{"compound": "LiGaO2", "space_group": "Pna21", "system": "structure relaxed at the r²SCAN level", "experimental value": "band gap = 5.6 eV (powder, optical band gap)", "method": "DD-RSH-CAM with spin-orbit coupling", "calculated bandgap energy [eV]": 7.16}
{"compound": "K3NaSn3Se8", "space_group": "P4/nbm", "system": "on the r2SCAN+rVV10 structure", "experimental value": "K3NaSn3Se8 (tetragonal): band gap = 2.2 eV", "method": "HLE17", "calculated bandgap energy [eV]": 1.79}
{"compound": "chalcopyrite LiInTe2", "system": "geometry: r2SCAN-rVV10", "experimental value": "band gap = 1.46 eV (chalcopyrite)", "method": "DD-r²SCANH with spin-orbit coupling", "calculated bandgap energy [eV]": 2.45}
{"compound": "scheelite CaWO4", "method": "DFT (PBE)", "calculated bandgap energy [eV]": 4.10}